DFT results

formula	space group	theory	remark	E_f [eV per atom]	lab value
HfSiO4 (hafnium silicate)	P63mc	GGA-PBEsol	doubtful: it includes the strain energy of another functional's geometry	-2.98	HfSiO4 (I41/amd): formation enthalpy = -2050 kJ/mol (powder, 298 K, drop solution calorimetry)
Pb3Au2O5F2	I4/mmm	r²SCAN	doubtful: it includes the strain energy of another functional's geometry	-0.87	-
In2Ga2SbBi3	Pm	MACE-MPA-0 (machine-learned potential)	-	0.01	-
GaInBN3	Amm2	r2SCAN+rVV10+SOC	doubtful: it includes the strain energy of another functional's geometry	-0.11	-
Au7In3Sn2Bi3	P3m1	rev-vdW-DF2	doubtful: it includes the strain energy of another functional's geometry	-0.04	-
ZnSnO2	P4mm	LDA	-	-1.25	-
HgZn5S5Te	P3m1	PW91	doubtful: it includes the strain energy of another functional's geometry	-0.63	-
Rb2WTlF6	Fm-3m	GGA-PBEsol	-	-2.08	-